Computed values

We ran DFT-PBEsol on a substitutional N impurity at the O site (N$_{O}$) in tetragonal rutile tin dioxide (-0.8% biaxial strain in the (001) plane, 1/16 doping) and found that its substitution energy is 4.59 eV. We ran PET-OMat-S (machine-learned potential) on a neutral Si vacancy (next to 1 Mo, 5 Si and 4 W) in W2MoSi6 (C222) (36-atom cell, from the pure elements) and found that its formation energy is 0.67 eV. When SnGeO4 (I41/a) is calculated with DFT-PBE, the volume is 10.8 Å³ per atom. We ran DFT-PBEsol on the nickel (001) surface (21.1 Å slab) and found that its net magnetic moment is 0.63 μB per atom. When Be2Zn3SeSTe3 (Pm) is calculated with PET-MAD-S 1.6 (machine-learned potential), the shear modulus (Hill average) is 29.18 GPa, the Young's modulus (Hill average) is 74.62 GPa, the highest zone-centre vibration of the computed cell is 576.9 cm⁻¹, the energy of mixing from Be2Zn3Se2Te3 and Be2Zn3S2Te3 in the Cm structure is 0.915 meV/atom, the Poisson's ratio (Hill average) is 0.279 and the longitudinal speed of sound in a polycrystal is 4.333 km/s. We ran TPSS on the neutral Al vacancy (V$_{Al}$) (site 3 of 3) in alumina (R$\bar{3}$, No. 148) (40 atoms per supercell) and found that its net spin moment of the cell is 3 μB and its largest spin moment on one atom is 0.517 μB. When a neutral O interstitial in PbCdSSe (R3m) (28-atom cell, from the pure elements) is calculated with r2SCAN+rVV10, the formation energy is -0.47 eV. When the Zn$_2$SSe (11$\bar{2}$0) surface (R3m, No. 160) (7.8 Å slab) is calculated with r2SCAN+rVV10 (remark: doubtful: it includes the strain energy of another functional's geometry), the surface energy is 0.58 J/m². We ran DFT-r2SCAN on Li2AgAuO2 (Fmmm) and found that its calculated widest gap near the Fermi level is 1.718 eV and its calculated gap between filled and empty levels is 1.718 eV. We ran DFT-PBE on a substitutional Ti impurity at the Nb site (Ti$_{Nb}$) in SrNbRu$_2$Si$_2$ (P4mm, No. 99) (1 in every 4 substituted) and found that its substitution energy is -1.07 eV. Experiment gives AlGa2N3 (alloy, P63mc) a band gap of 4.09 eV (film, photoluminescence peak). We ran PBEsol0 on a 2D sheet of AlGa$_2$N$_3$ (Fmm2, No. 42) (2 monolayers) and found that its calculated band gap is 4.13 eV. We ran DFT-PBE on K$_2$NaAu$_3$Sb$_2$ (R$\bar{3}$m, No. 166) (remark: doubtful) and found that its hole mass (harmonic mean over directions) is 0.356 m_e. When Ga$_3$Al$_2$P$_4$As (R3m, No. 160) is calculated with DFT-HSE06, the calculated band gap is 1.98 eV. We ran DFT-PBEsol on the TaTiSi$_2$ (100) surface (Cmmm, No. 65) (10.7 Å slab) and found that its density of states within about 0.2 eV of the Fermi level is 0.662 states/eV per atom. When GaTe (C2/m) is measured, the ionisation energy is 4.95 eV. When a 2D sheet of epsilon-gallium telluride (1L nanosheet) is calculated with optB86b-vdW, the ionization potential is 5.44 eV. When the BAlAsSb (11$\bar{2}$0) surface (R3m, No. 160) (5.8 Å slab) is calculated with DFT-PBE, the surface energy is 0.78 J/m². Experimentally, bulk YN (Fm-3m) has a smallest direct gap of 1.45 eV (powder, optical absorption edge). We ran DFT (LDA) on the rock-salt yttrium nitride (110) surface (Fm$\bar{3}$m, No. 225) (10.3 Å slab) and found that its calculated smallest direct gap is 0.569 eV. We ran DFT-PBEsol on a neutral Na vacancy (site 1 of 2) in Na2H6SeSO10 (P1, no. 1) (40-site supercell) and found that its net spin moment of the cell is 1 μB and its largest spin moment on one atom is 0.115 μB. When the neutral Bi vacancy (V$_{Bi}$) in Ti$_4$GaC$_2$Bi (P$\bar{6}$m2, No. 187) (32 atoms per supercell) is calculated with DFT-PBE, the mean outward shift of the defect site's first shell of neighbours is 0.015 Å and the largest shift of a host atom is 0.790 Å. We ran DFT-PBE on the SrMgSeTe (11$\bar{2}$0) surface (R3m, No. 160) (8.7 Å slab) and found that its electron affinity is 2.75 eV. When a 2D sheet of MoReS$_2$Te$_2$ (Cm, No. 8) (2 monolayers) is calculated with r2SCAN+rVV10, the density of states within about 0.2 eV of the Fermi level is 0.409 states/eV per atom. When a neutral Li interstitial in ZnMn2O4 (I41/amd) (28-atom cell) is calculated with DFT-PBEsol (remark: not the ground state), the largest shift of a host atom is 0.362 Å. When ZrSnGeSiO8 (Imm2) is calculated with DFT-PBE (remark: doubtful: it includes the strain energy of another functional's geometry), the energy of mixing from Sn2GeSiO8 and Zr2GeSiO8 in the Imm2 structure is 8.078 meV/atom. When a 2D sheet of hafnium ditelluride is calculated with DFT-PBE, the calculated gap between filled and empty levels is 0.000 eV. When the SrCu$_2$As$_2$ (101) surface (I4/mmm, No. 139) (11.6 Å slab) is calculated with DFT-r2SCAN, the density of states within about 0.2 eV of the Fermi level is 0.329 states/eV per atom. When hafnium germanate (I$\bar{4}$m2, No. 119) is calculated with DFT-PBEsol, the lattice constant a is 3.811 Å, the lattice constant c is 10.11 Å, the density is 7.125 g/cm³, the mean distance to the nearest neighbour is 1.928 Å and the shortest distance between two atoms is 1.891 Å. We ran DFT-r2SCAN on InGaNAs (P3m1, No. 156) and found that its density of states within about 0.2 eV of the Fermi level is 0.261 states/eV per atom. When the ThCr2Si2-type BaCo$_2$As$_2$ (101) surface (11.4 Å slab) is calculated with DFT-PBE, the density of states within about 0.2 eV of the Fermi level is 0.839 states/eV per atom and the largest spin moment on one atom is 0.000 μB. We ran DFT-PBE on Mg substituting for Cu in LaCuOTe (P4/nmm) (25% Mg) and found that its lattice constant a is 4.207 Å, its lattice constant c is 9.741 Å, its mean distance from the doped site to its 8 nearest neighbours is 2.875 Å and its change in volume per atom is 4.186 %. When the (0001) surface of BaPb3 (R-3m) (5.7 Å film) is calculated with PET-OMAD-S (machine-learned potential), the surface energy is 0.30 J/m². When Ni2GeSi (Pmn21) is calculated with DFT-PBE, the formation energy is -0.40 eV per atom. We ran DFT-PBE on Hf$_2$SiGeO$_8$ (Immm, No. 71) and found that its mean electronic relative permittivity is 4.523 and its long-wavelength refractive index (mean over directions) is 2.127.